Compound	Space group	System	lab value	Functional	Remark	Result
CoPt₃Al₂	Cm, no. 8	-	-	r2SCAN meta-GGA	-	net magnetization 0.29 Bohr magnetons per atom
AlGaTe₂	P4/nmm, no. 129	4 + 4 superlattice	-	SevenNet-0 (machine-learned potential)	-	volume per atom 28.0 Å3/atom
C15 ZrV₂	-	-	volume 17.09 Å³/atom (diffraction)	PET-MAD-S 1.6 (machine-learned potential)	-	volume per atom 16.7 Å3/atom
CaIrPtSiGe	Pmm2, no. 25	1 + 1 superlattice	-	HSE06 hybrid DFT	-	ΔEf -0.94 eV per atom
indium(I) sulfide (In₂S)	Cmcm, no. 63	-	-	r2SCAN meta-GGA	-	electronic density of states near the Fermi level (within about 0.4 eV) 0.215 states/eV per atom
HfGeO4	I41/a	-	-	HSE06+BSE	-	Eb^exc of the direct-exciton ground state 0.437 eV; lowest bright exciton energy 5.855 eV; energy at which optical absorption first reaches 10 per micrometre 5.707 eV; reflectance R at λ = 589 nm 12.77 %; refractive index n (λ = 589 nm) 2.112
BiSbO4	I41/a	-	-	DFT-LDA	doubtful: it includes the strain energy of another functional's geometry	ΔEf -1.63 eV per atom
CsLuTe₂	R-3m, no. 166	-	-	r2SCAN meta-GGA	-	conduction-band effective mass 0.43 mₑ
Ga₂SeS	P6₃mc, no. 186	-	-	r2SCAN+D3(BJ)	-	conduction-band effective mass 0.47 mₑ
Ti₂NbMo₃	C2/m, no. 12	-	-	r2SCAN meta-GGA	-	volume per atom 16.2 Å3/atom
LaPrS₂Cl₂	P4mm, no. 99	1 + 1 superlattice	-	MGGAC	-	calculated band gap Eg 0.84 eV
MgMnMo2O8	P2	1 + 1 superlattice	-	SCAN+rVV10	-	conduction-band effective mass 1.41 mₑ
UAs₂O₆	C2/m, no. 12	-	-	r2SCAN+D3(BJ)	-	volume per atom 13.8 Å3/atom
FeCo₄Pd₃	I4/mmm, no. 139	-	-	PBEsol+SOC	-	calculated band gap Eg 0.00 eV
θ-tantalum nitride	P-6m2, no. 187	-	volume 10.78 Å³/atom (diffraction)	TPSS	-	volume per atom 10.9 Å3/atom
tetragonal GeP	I4mm	-	-	HSE06 hybrid DFT	-	electronic density of states near the Fermi level (within about 0.4 eV) 0.177 states/eV per atom
Hf₆PtPd	Pm-3, no. 200	-	-	DFT (PBEsol)	-	electronic density of states near the Fermi level (within about 0.4 eV) 1.053 states/eV per atom
LiPdAu	P-4m2	2 + 2 superlattice	-	PET-MAD-S 1.6 (machine-learned potential)	-	Voigt–Reuss–Hill shear modulus 38.66 GPa; polycrystalline Young's modulus (Hill) 101.5 GPa; Poisson's ratio (Hill) 0.313; speed of sound (longitudinal, polycrystalline) 3.850 km/s; S-wave velocity of the polycrystalline material 2.008 km/s; Debye temperature derived from elastic moduli 255.6 K
WIr2	C2/m	-	-	r2SCAN meta-GGA	-	average distance from W to its 12 nearest neighbors 2.741 Å
Fe₃Ni	C2/m, no. 12	-	-	DFT-LDA	doubtful: it includes the strain energy of another functional's geometry	ΔEf 0.08 eV per atom
MnCoZn₂	P4/mmm, no. 123	-	-	r2SCAN-L	-	electronic density of states near the Fermi level (within about 0.4 eV) 0.582 states/eV per atom; degree of spin polarisation around EF -49.31 %; highest spin magnetic moment among all atomic sites 3.307 μB
K₂Au₄AsP	I-4, no. 82	1 + 1 superlattice	-	DFT (PBEsol)	-	direction-averaged hole mass mh (harmonic mean) 0.175 mₑ
HfSnTe4	P3m1	2 + 2 superlattice	-	DFT (PBEsol)	-	D_calc 7.406 g/cm³; average nearest-neighbor distance ⟨dNN⟩ 2.903 Å; a 3.987 Å; c 26.31 Å; average distance from Sn to its 6 nearest neighbors 2.931 Å; average distance from Hf to its 6 nearest neighbors 2.880 Å
TaNbAu6Zn4	P4/mmm	2 + 2 superlattice	-	MACE-MPA-0 (machine-learned potential)	-	ΔEf -0.17 eV per atom
HfZrNi2Si2Ge2	Pm	2 + 2 superlattice	-	DFT (PBEsol)	-	ΔEf -0.68 eV per atom
CrFePt6	Pmma	2 + 2 superlattice	-	PET-OMat-S (machine-learned potential)	-	volume per atom 14.9 Å3/atom
Al₃Ga₃N₃P₂As	P1, no. 1	2 + 2 superlattice	-	HSE06 hybrid DFT	-	calculated band gap Eg 0.49 eV
CdTiGa₂	P4/mmm, no. 123	-	-	DFT-LDA	-	C33 200.9 GPa; C44 54.09 GPa; Poisson's ratio (Hill) 0.278; speed of sound (longitudinal, polycrystalline) 4.973 km/s; S-wave velocity of the polycrystalline material 2.757 km/s; Debye temperature derived from elastic moduli 363.7 K
WSTe	-	free-standing 2D crystal, two layers, parallel, S over Te	-	r2SCAN+D3(BJ)	doubtful	electron affinity 3.06 eV
V₂Ru₃Ge₂	R3m, no. 160	-	-	r2SCAN meta-GGA	doubtful: the gap is so narrow that the bands may be crossed or inverted	calculated band gap Eg 0.07 eV
CaAu₂Sn₂	C2/m, no. 12	-	-	HSE12s	-	electronic density of states near the Fermi level (within about 0.4 eV) 0.310 states/eV per atom
V₄Mo₂MnFe	Pmm2, no. 25	-	-	HSE06 hybrid DFT	-	electronic density of states near the Fermi level (within about 0.4 eV) 0.370 states/eV per atom